Calculated properties

LAK predicts that Pb4Hf3O10 (I4/mmm) has a computed energy band gap of 2.78 eV. HSEsol predicts that Fe3CoPd2Ni6 (No. 99) (+1% (110) biaxial strain) has a computed energy band gap of 0.00 eV. hybrid DFT (HSE06) gives Ca2Nb2O7 (calcium pyroniobate) (No. 12) (-1% (001) biaxial strain) a computed energy band gap of 5.69 eV. Measurements on unstrained Ca2Nb2O7 (phase not stated) find a band gap of 4.3 eV (powder). hybrid DFT (HSE06) gives Ca2Ti2As2OCl2 (No. 139) (+0.75% (001) biaxial strain) a computed energy band gap of 0.00 eV. hybrid DFT (HSE06) predicts that Ni5Co2Sn (No. 139) (at p = 5 GPa) has a computed energy band gap of 0.00 eV. MN12-L gives rock-salt aluminum nitride (+1.5% uniaxial deformation along [001], cell otherwise fixed) a computed energy band gap of 6.36 eV. Experiment gives AlN (phase not stated) a band gap of 6.0 eV (gate dielectric). hybrid DFT (HSE06) predicts that CsCl-type RhIn (No. 221) (ε_[111] = +1%, uniaxial) has a computed energy band gap of 0.00 eV. GLLB-SC gives CsGeTaS5 (No. 2) a computed energy band gap of 2.01 eV. When CsGeTaS5 (triclinic) is measured, the band gap is 1.99 eV. HSE12+SOC gives Au2Cu3NiBi2 (No. 38) a computed energy band gap of 0.00 eV. DSH gives PdSiSe3 (No. 12) (ε_[100] = +2%, uniaxial) a computed energy band gap of 2.20 eV. rev-vdW-DF2 predicts that C6H4F4Br2P2 (No. 2) has a computed energy band gap of 2.88 eV. DFT (r2SCAN) predicts that Zn4SiGeO8 (No. 12) has a computed energy band gap of 2.19 eV. hybrid DFT (HSE06) predicts that Ag2CdGeSe3Te (No. 8) (ε_[100] = +1%, uniaxial) has a computed energy band gap of 0.73 eV. HSE06+D3(BJ) gives P2SeS2O2 (No. 15) a computed energy band gap of 0.00 eV. DFT (r2SCAN) predicts that Ca6Cd2N (Fm-3m) (+1% biaxial strain in the (111) plane, other dimensions held) has a computed energy band gap of 0.00 eV. PBEsol+DMFT predicts that Mo2CrTaN4 (P-3m1) (on the lattice of Mo2CrRuN4) has a computed energy band gap of 0.00 eV. HSE06@PBE predicts that SnGe4Si7 (Cm) (-1% biaxial strain in the (010) plane) has a computed energy band gap of 0.59 eV. OFR2 predicts that Ru2PtNiSi4 (No. 38) has a computed energy band gap of 0.00 eV. AK13 predicts that C8H9NSe (No. 2) (at p = 1.5 GPa) has a computed energy band gap of 2.36 eV. hybrid DFT (HSE06) gives SnSi2O6 (No. 21) (P2 configuration, 67% heteroatomic pairs) (remark: doubtful: a label or description may not fit the structure that was computed) a computed energy band gap of 5.09 eV. HSE06+D3 gives Hf2TeOH2Br2 (Pm) a computed energy band gap of 1.95 eV. PBEsol0 predicts that titanite-type CaGe2O5 (No. 15) has a computed energy band gap of 5.29 eV. r2SCAN+D3(BJ) predicts that SnPtO4 (Cmmm) (-1.5% biaxial strain in the (100) plane) has a computed energy band gap of 0.27 eV. HSE06+D3(BJ) gives SiP (silicon phosphide) (No. 186) a computed energy band gap of 0.00 eV. When SiP (Cmc21) is measured, the band gap is 1.71 eV. DFT-PBEsol gives Cu3In2Bi (Amm2) a computed energy band gap of 0.00 eV. DFT (LDA) gives Zr2MnZn (No. 123) a computed energy band gap of 0.00 eV. HSEsol gives Ta2TiSi3C6 (No. 156) (+1% (11-20) biaxial strain) a computed energy band gap of 0.00 eV. PBEsol+U gives Mg3HgS3Se (No. 38) a computed energy band gap of 1.45 eV. DFT (r2SCAN) gives V8Ta (I4/mmm) (-0.75% biaxial strain in the (001) plane) a computed energy band gap of 0.00 eV. AM05 predicts that La3Li2Sn2 (No. 71) (-2.4% (001) biaxial strain) has a computed energy band gap of 0.00 eV. DFT (r2SCAN) predicts that CuPdNi2Al2 (No. 38) has a computed energy band gap of 0.00 eV. hybrid DFT (HSE06) gives Ag2Sn2Te3 (P21/c) a computed energy band gap of 0.00 eV.